Hf2Co4P3 (P-62m): theory against experiment

Volume
- calculated, r²SCAN: 12.46 Å³/atom
- measured: 12.67 Å³/atom (diffraction)